With HSE06, we obtain for LiSc2Ti2N5 (P-1) an atomic volume of 10.1 Å3/atom.
With r2SCAN, we obtain for NaBi7Cu7TcO8Se8 (Pm) an atomic volume of 17.8 Å3/atom.
With r2SCAN, we obtain for LaCoGe3 (I4mm) an atomic volume of 18.6 Å3/atom. Measurements on it find a volume of 18.67 Å³/atom (diffraction).
Calculations on Sc4Zr15N20 (R-3m) with r2SCAN yield an atomic volume of 12.0 Å3/atom.
Calculations on ordered K1.5Na0.5Ge2O3 (R3) with r2SCAN yield an atomic volume of 17.6 Å3/atom.
With r2SCAN, we obtain for IrZn2 (I4/mmm) an atomic volume of 13.6 Å3/atom.
Calculations on TiTe2O6 (C2) with HSE06 yield an atomic volume of 18.1 Å3/atom.
With r2SCAN+rVV10, we obtain for LiBaAl3N4 (I4_1/a) an atomic volume of 12.0 Å3/atom.
With r2SCAN, we obtain for RbHf3N4 (R-3m) an atomic volume of 13.7 Å3/atom.
With r2SCAN, we obtain for DyOCl (R-3m) an atomic volume of 19.8 Å3/atom.
Calculations on Ti4Pt2B9 (P3m1) (no spin) with r2SCAN yield an atomic volume of 9.5 Å3/atom.
Calculations on SrH2S4 (P2_1) with rev-vdW-DF2 yield an atomic volume of 18.7 Å3/atom.